[HSE06] KLiRu2O8 (C2/m): largest absolute integrated magnetization in any Ru atomic sphere = 0.38 Bohr magnetons, largest absolute integrated magnetization in any O atomic sphere = 0.11 Bohr magnetons
[r2SCAN] Pd6Cu2Al (Fmmm): elastic stiffness C44 = 97.8 GPa, elastic stiffness C55 = 55.2 GPa, elastic stiffness C66 = 93.8 GPa
[r²SCAN+U] CrSbO4 (P21/c): 2p-projected electron count per O site in the occupied bands = 5.0, centroid of the occupied O 2p PDOS (E_VBM = 0) = -3.59 eV
[r2SCAN] W2Rh5Pt (Amm2): DOS(EF) (with SOC) = 0.79 per eV per atom, atomization energy per atom with SOC = 6.10 eV per atom
[r2SCAN] Sr2Pt3ZnSn4 (No. 115): 5p-projected electron count per Sn site in the occupied bands = 3.1, EF-referenced center of mass of the occupied Sn 5p partial DOS = -3.09 eV
[r2SCAN] Li2EuSiSe4 (No. 121): electron band mass = 0.41 m0
[r2SCAN] La2PdAuGe2 (No. 187): average QTAIM atomic volume of La = 22.4 Å^3, average QTAIM atomic volume of Pd = 23.5 Å^3, average QTAIM atomic volume of Au = 26.7 Å^3, average QTAIM atomic volume of Ge = 23.5 Å^3
[r²SCAN shifted to the HSE06 gap] CdZnS2 (R3m): long-wavelength limit of the optical refractive index n∞ = 2.30, optical permittivity ε_opt = 5.28, real refractive index (589 nm) = 2.43, static electronic birefringence = 0.034, Δn(589 nm) = 0.034, threshold energy for direct absorption of 1 per micrometer = 2.48 eV
[HSE06] Cs3Ce3ThTe8 (R-3m): calculated electronic band gap = 2.1 eV
[r2SCAN] Cu2ZrGa (No. 225): interband ε2 at 3 eV = 13, interband ε2 at 5 eV = 14
[r2SCAN] CeRu4As12 (No. 204): average QTAIM atomic volume of Ce = 20.4 Å^3, average QTAIM atomic volume of Ru = 16.4 Å^3, average QTAIM atomic volume of As = 18.7 Å^3
[r2SCAN] Mg2Co3Cu (R-3m): total magnetic moment per atom = 0.7 μ_B/atom
[r²SCAN+rVV10] GeBr3Cl (No. 31): energy offset between the first and second valence bands = 0.00 eV
[r²SCAN+rVV10] InSb3 (No. 38), 121Sb Mössbauer spectrum: average Mössbauer isomer shift (IS) referenced to InSb = -1.90 mm/s
[r2SCAN] Co4GaSb12 (Im-3): G = 57.2 GPa, tensile modulus = 142 GPa, Poisson ratio (ν) = 0.24, mass density = 7.78 g/cm^3, inverse volume compressibility = 91.2 GPa, universal anisotropy index A^U = 0.27
[r2SCAN] magnesium orthosilicate (Mg2SiO4) (No. 164): volume = 10 A^3/atom; vs expt.: Mg2SiO4 (Pnma): volume 10.31 Å³/atom (77 K, diffraction)
[r2SCAN] LaOs2Al2B (No. 123): mean interband ε″ (800–2500 nm) = 28
[r2SCAN] SrLa5Ag6 (Cmmm): G = 18.6 GPa, tensile modulus = 49.8 GPa, Poisson ratio (ν) = 0.34, mass density = 7.06 g/cm^3, inverse volume compressibility = 50.7 GPa, universal anisotropy index A^U = 0.18
[r²SCAN+rVV10] Cu2MnGaTe4 (No. 121): site-projected magnetic moment of Cu = -0.11 Bohr magnetons, site-projected magnetic moment of Mn = 4.19 Bohr magnetons, site-projected magnetic moment of Te = -0.06 Bohr magnetons
[r2SCAN] Ir2CrGa (No. 139), 193Ir Mössbauer spectrum: δ(Ir) relative to metallic Ir = -0.06 mm/s
[r2SCAN] ditungsten carbide (W2C) (No. 58): absorption cross section per particle volume (C_abs/V) for a small sphere immersed in water, 400 to 700 nm = 14 μm²/μm³, absorption cross section per particle volume (C_abs/V) for a small sphere immersed in water, 700 to 1350 nm = 4.0 μm²/μm³
[r²SCAN+U] MgNi2Fe3Sb(PO4)6 (No. 1): hull distance = 76 meV atom⁻¹, mass density = 3.71 g/cm^3, formation enthalpy with spin-orbit coupling = -2.155 eV per atom
[r²SCAN+U shifted to the HSE06 gap] cobalt manganite (CoMn2O4) (No. 141): calculated absorption edge offset above Eg = 0.03 eV, threshold energy for direct absorption of 10 per micrometer = 3.25 eV, linear absorption coefficient (direct transitions, 589 nm) = 0.00 per μm, η_max of an ideal 0.5 μm thick solar cell (direct transitions only) = 8.1 %
[r²SCAN+U shifted to the HSE06 gap] Sr2VMoO6 (No. 42): refractive index na at 589 nm = 3.21, n (E ∥ b, λ = 589 nm) = 2.87, RI at 589 nm (along c) = 3.42